{"formula": "B2 IrAl", "case": "-1% (001) biaxial strain", "xc": "DFT-r2SCAN", "remark": "doubtful", "mean magnitude of the group velocity on the Fermi surface [10⁵ m/s]": 3.753}
{"formula": "magnesium bismuth arsenide (Mg6BiAs3)", "sg": "Cm", "xc": "HSEsol", "theoretical bandgap [eV]": 1.05}
{"formula": "rock-salt NaF", "sg": "Fm-3m", "observed": "Poisson's ratio = 0.24 (single crystal, 300 K, isotropic average of handbook single-crystal elastic constants), longitudinal speed of sound = 5.663 km/s (NaCl structure, polycrystal, derived from elastic constants and density, VRH average), transverse speed of sound = 3.33 km/s (cubic, single crystal, 298 K), Debye temperature = 492 K (cubic, single crystal)", "xc": "DFT-PBEsol", "ν (Hill average)": 0.234, "longitudinal sound velocity v_l (polycrystalline) [km s⁻¹]": 5.728, "S-wave velocity of the polycrystalline material [km s⁻¹]": 3.374, "Debye temperature derived from elastic moduli [K]": 481.1}
{"formula": "AlB2-type hafnium diboride", "sg": "P6/mmm", "case": "at a pressure of 5 GPa", "xc": "DFT-PBE", "out-of-plane (c-axis) ρλ product [10⁻¹⁶ Ω m²]": 22.53}